Computed values

compound & symmetry & system & method & result & experiment \\
\hline
TaC & #156 & neutral V_C (site 1 of 5), supercell size: 30 atoms & LAK & density of states within about 0.4 eV of the Fermi level 0.390 states/eV per atom & - \\
alpha-quartz SiO2 & #152 & - & non-SCC DFTB (tight binding) & volume 12 Å³ per atom & volume = 12.58 Å³/atom (diffraction) \\